Simulation summary

Heusler MnRu2Si
functional: OFR2
lattice constant a: 5.856 Å
experimental value: a = 5.887 Å (L21, 298 K)

fluorite cadmium difluoride (Fm-3m, cubic)
functional: r2SCAN+D4
lattice constant a: 5.376 Å
experimental value: a = 5.388 Å (cubic)

B33 PdZr
functional: revPBE+D3
lattice constant a: 3.131 Å
lattice constant b: 10.310 Å
lattice constant c: 4.470 Å

orthorhombic dysprosium sesquisulfide (Dy2S3) (Pnma, orthorhombic)
functional: r2SCAN+D4
lattice constant a: 7.270 Å
lattice constant b: 3.866 Å
lattice constant c: 15.111 Å
experimental value: a = 7.282, b = 3.878, c = 15.14 Å (295 K, powder X-ray diffraction, on the paper's own axes)

A15 Mo3Si (Pm-3n)
functional: B3LYP
lattice constant a: 4.913 Å
experimental value: a = 4.89 Å

scheelite SrWO4 (I41/a)
functional: PBE
lattice constant a: 5.489 Å
lattice constant c: 12.136 Å
experimental value: a = 5.414, c = 11.93 Å (powder, X-ray diffraction)

orthorhombic ZrCuRbS3 (Cmcm, orthorhombic)
functional: HSE06+D3
lattice constant a: 3.702 Å
lattice constant b: 14.238 Å
lattice constant c: 9.679 Å
experimental value: a = 3.76 Å (single crystal, 293 K, single-crystal X-ray diffraction, on the paper's own axes)

cadmium silicon diphosphide chalcopyrite
functional: r2SCAN+rVV10
lattice constant a: 5.679 Å
lattice constant c: 10.443 Å
experimental value: a = 5.678, c = 10.423 Å (tetragonal)